| formula | space group | functional | result | expt. |
|---|---|---|---|---|
| MgSbO(BO3) | Pnma | r2SCAN+rVV10 | formation energy -2.36 eV/atom | - |
| Tl$_2$AgScF$_6$ | Fm$\bar{3}$m, no. 225 | r2SCAN+rVV10 | net magnetization 0.00 μ_B/atom | - |
| NaOH | Cm, no. 8 | r2SCAN | calculated E$_g$^dir 4.19 eV | - |
| Ba$_2$OBr$_2$ | Ibam, no. 72 | r2SCAN+rVV10 | formation energy -2.75 eV/atom | - |
| Si2H2Te | Cmcm | r2SCAN+rVV10 | net magnetization 0.00 μ_B/atom | - |
| CaHg$_2$ | P6/mmm, no. 191 | r2SCAN+rVV10 | net magnetization 0.00 μ_B/atom | - |
| CsYCdSe3 | Cmcm | HSE06 | calculated E$_g$^dir 3.14 eV | optical gap 2.54 eV (for light along the 11.1 Å axis, at an unstated temperature, by optical absorption, on a single crystal) |
| ZrCd$_2$Pb | P4/mmm, no. 123 | anisotropic Eliashberg theory in PBEsol | superconducting critical temperature T$_c$ (anisotropic Migdal–Eliashberg) 0.2 K | - |
| MnBi | P63/mmc | PBE | largest atom-resolved magnetic moment 3.59 μB; saturation magnetic polarisation J$_s$ 0.88 T; magnitude of the spin polarization at the Fermi level 1 %; energy of the lowest non-ferromagnetic order relative to the ferromagnetic state 82 meV per magnetic atom | ordered moment 3.8 μB (powder, for Mn, 293 K, form factor extrapolated to H = 0, neutron diffraction), saturation magnetisation 0.78 T (298 K) |
| NaCu2S2 | R3m | r2SCAN | net magnetization 0.00 μ_B/atom | - |
| LiMnS2 | Pmmn | r2SCAN | largest atom-resolved magnetic moment 3.56 μB; saturation magnetic polarisation J$_s$ 0.00 T; energy of the lowest non-ferromagnetic order relative to the ferromagnetic state -68 meV per magnetic atom | - |
| Sc$_3$Ga$_3$Al$_2$O$_{12}$ | Ia$\bar{3}$d, no. 230 | HSE06 | calculated E$_g$^dir 5.79 eV | - |